Cs2S3 (Cmc21): theory against experiment

Volume. Calculations give 36.78 Å³/atom with DFT-PBE, 33.37 Å³/atom with r2SCAN+rVV10, 35.14 Å³/atom with DFT (r2SCAN), 32.18 Å³/atom with HSE06+D3, 35.87 Å³/atom with PW91, 34.01 Å³/atom with SevenNet-l3i5+D3(BJ) (machine-learned potential), 34.8 Å³/atom with PET-MAD-S 1.6 (machine-learned potential), 33.09 Å³/atom with DFT-PBEsol, 36.18 Å³/atom with hybrid DFT (HSE06), 34.19 Å³/atom with PBE+D4, 36.84 Å³/atom with MACE-MPA-0 (machine-learned potential), 34.35 Å³/atom with MACE-MPA-0+D3(BJ) (machine-learned potential), 36.97 Å³/atom with PET-OMat-S (machine-learned potential) and 30.48 Å³/atom with DFT (LDA). Experiment gives 34.21 Å³/atom (diffraction).

Density. Calculations give 3.6 g/cm³ with r2SCAN+rVV10, 3.261 g/cm³ with DFT-PBE, 3.74 g/cm³ with HSE06+D3, 3.633 g/cm³ with DFT-PBEsol, 3.42 g/cm³ with DFT (r2SCAN) and 3.32 g/cm³ with hybrid DFT (HSE06). Measurements give 3.47 g/cm³.